DFT results

At the DFT (PBEsol) level, hexagonal AlCdTi<sub>4</sub>C<sub>2</sub>(11-20) surface (No. 187) (7.6 Å slab) shows a work function of 3.41 eV. At the vdW-DF-cx level, a two-dimensional (2D) nanosheet of monoclinic WTa<sub>2</sub>S<sub>6</sub> (No. 8) (2-layer-thick film) shows a work function of 6.11 eV. In experiments on TiSi2 (Fddd), the work function is 4.53 eV (photoemission in ultrahigh vacuum). According to DFT (PBE), the (001) surface of C54 TiSi2 (Fddd) (4.3 Å film) has a work function of 3.97 eV. According to PBE+D3(BJ), a two-dimensional (2D) nanosheet of monoclinic Hf<sub>2</sub>SSe<sub>2</sub>Te (No. 6) (2-layer-thick film) (remark: doubtful) has a work function of 4.87 eV.